We ran HSE06 on Rh2In3 (P-3m1) (-2.4% uniaxial strain along [0001], other dimensions held) (remark: without LO-TO splitting) and found that its ω_max(Γ) is 220 cm⁻¹.
When orthorhombic CsPbBr3 ([010] axis strained uniaxially by -0.8%) is calculated with PBEsol (remark: without LO-TO splitting), the ω_max(Γ) is 146 cm⁻¹.
We ran PET-OMAD-S (machine-learned potential) on ordered Ge0.5Si0.5SSe (No. 5) and found that its cell volume per atom is 24 Å^3/atom.
We ran PET-MAD-S 1.6 (machine-learned potential) on Cs2LiAg3F6 (No. 5) and found that its cell volume per atom is 18 Å^3/atom.
When Ti2Pt2GeC (No. 160) is calculated with RPA@r2SCAN, the formation energy from the elements is -0.1 eV/atom.
We ran PBEsol on TiAl5Mo3Ni3 (Cmm2) (remark: doubtful: the cell and its end members may not have kept one structure) and found that its alloy formation enthalpy from the P4/mmm parent compounds Ti2MoNi and Al2MoNi is -9.186 meV/atom.
When TaMoRu3Pt3 (No. 187) is calculated with PBEsol, the lowest zone-center optical phonon frequency (negative if imaginary) is 105.9 cm⁻¹, the ab-plane electron-phonon resistivity at room temperature is 23.45 micro-ohm cm, the phonon-limited resistivity along the c axis at room temperature is 16.27 micro-ohm cm, the electron-phonon interaction constant lambda is 0.325 and the electron mean free path at room temperature is 8.237 nm.
We ran r2SCAN on Ga3AlP4 (P3m1) and found that its crystal density is 3.674 g/cm3, its ⟨dNN⟩ is 2.361 angstrom, its a is 3.849 angstrom, its lattice constant c is 12.68 angstrom and its average distance from the P site to its 4 nearest neighbors is 2.364 angstrom.
We ran HSE06 on KTlPb2Br6 (R3) and found that its lowest zone-center optical phonon frequency (negative if imaginary) is 32.35 cm⁻¹.
We ran HSE06 on Au3AsS4 (Pmn21) (remark: doubtful: it relaxed to a cell whose proportions differ from the given one's by over 8%) and found that its calculated bandgap energy is 0.5 eV.
When Ga3AlSb3N (No. 25) is calculated with PBEsol, the compression modulus is 62 GPa.
We ran HSE06 on La2GaSi2 (No. 127) (keeping the Y2GaSi2 lattice) and found that its DOS near EF (about ±0.2 eV) is 0.331 states/eV per atom.
When TiWS2Te2 (No. 187) ([11-20] axis strained uniaxially by -1%) is calculated with HSE06, the maximum local spin moment is 0.053 μB.
When CuNb2Sb3 (P-4m2) is calculated with PBEsol, the cell volume per atom is 19 Å^3/atom.
Experimentally, unstrained SiO2 (P3221) has a volume of 13.03 Å³/atom (diffraction). We ran Vashishta (force field) on α-quartz SiO2 (No. 154) (+2% biaxial strain parallel to (0001)) and found that its cell volume per atom is 13 Å^3/atom.
We ran optB88-vdW on ordered Hf1.5Zr0.5S (No. 164) (remark: doubtful: it includes the strain energy of another functional's geometry) and found that its formation energy from the elements is -1.1 eV/atom.